We ran BEEF-vdW on gold replacing silver (AuAg) in monoclinic Ag2HgSnSe2Te2 (space group C2) (1 in 8) (remark: doubtful: it includes the strain energy of another functional's geometry) and found that its substitution energy is 0.32 eV.

When a (001)-oriented tetragonal CdS surface (space group P42/mnm) (10.4 Å film) is calculated with BEEF-vdW, the conduction band minimum below the vacuum level is 4.55 eV. As measured, CdS (P63mc) has an electron affinity of 4.8 eV (single crystal, photoemission).

We ran DFT (PBEsol) on a (001)-oriented orthorhombic TlMnCl3 surface (space group Pnma) (7.2 Å film) and found that its largest on-site spin moment is 4.379 Bohr magnetons.

When a neutral gallium-on-arsenic antisite (GaAs) (site 4 of 5) in triclinic In7GaP3As5 (space group P1) (32-atom cell, from the pure elements) is calculated with rev-vdW-DF2 (remark: doubtful: it includes the strain energy of another functional's geometry), the E_f is 1.65 eV.